Simulation summary

According to r²SCAN, ScAlSi2 in P-3m1 has a mean atomic volume of 17.8 A^3/atom.

According to HSE06+D3, Ga4TeSeS2 in P1 has a mean atomic volume of 24.9 A^3/atom.

According to r2SCAN+rVV10, AsSb2Te4 in R-3m has a mean atomic volume of 30.3 A^3/atom.

At the revTPSS level, ScHfSb in P4/nmm shows a mean atomic volume of 22.3 A^3/atom.

At the rev-vdW-DF2 level, TiSn3S7Te in P3m1 shows a mean atomic volume of 23.1 A^3/atom.

Measurements on V3B4 (Immm) at ambient pressure find a volume of 8.52 Å³/atom (diffraction). According to PBEsol, V3B4 in Immm (at 6 GPa) has a mean atomic volume of 8.2 A^3/atom.

According to r²SCAN, Ti4Ga2GeC in P-3m1 has a mean atomic volume of 15.1 A^3/atom.

Experimentally, BaYCuTe3 (Cmcm) has a volume of 30.44 Å³/atom (diffraction). At the r²SCAN level, BaYCuTe3 in Cmcm shows a mean atomic volume of 31.5 A^3/atom.

In experiments on C28H16S2 (P21/c), the volume is 10.14 Å³/atom (113 K, diffraction). At the r2SCAN+D3(BJ) level, C28H16S2 in P21/c shows a mean atomic volume of 9.9 A^3/atom.

At the BEEF-vdW level, PbHgZn2Te4 in P3m1 shows a mean atomic volume of 36.5 A^3/atom.

According to r²SCAN, BaLaFeRuO6 in P-42c has a mean atomic volume of 12.6 A^3/atom.

At the PET-MAD-S 1.6 (machine-learned potential) level, Ba3CaTe2Se2 in Imm2 shows a mean atomic volume of 37.3 A^3/atom.

According to HSE06, Hf3Pd2Pb3 in P-62m has a mean atomic volume of 21.2 A^3/atom.

In the lab, NaBr (Fm-3m) at ambient pressure shows a volume of 26.64 Å³/atom (diffraction). According to CHGNet 0.3.0 (machine-learned potential), NaBr in P63/mmc (at 3 GPa) has a mean atomic volume of 28.8 A^3/atom.

At the r²SCAN level, Mg4NiPdGe2 in P-6m2 shows a mean atomic volume of 17.0 A^3/atom.

According to SevenNet-l3i5 (machine-learned potential), CoPd in R-3m (at 12 GPa) has a mean atomic volume of 12.7 A^3/atom.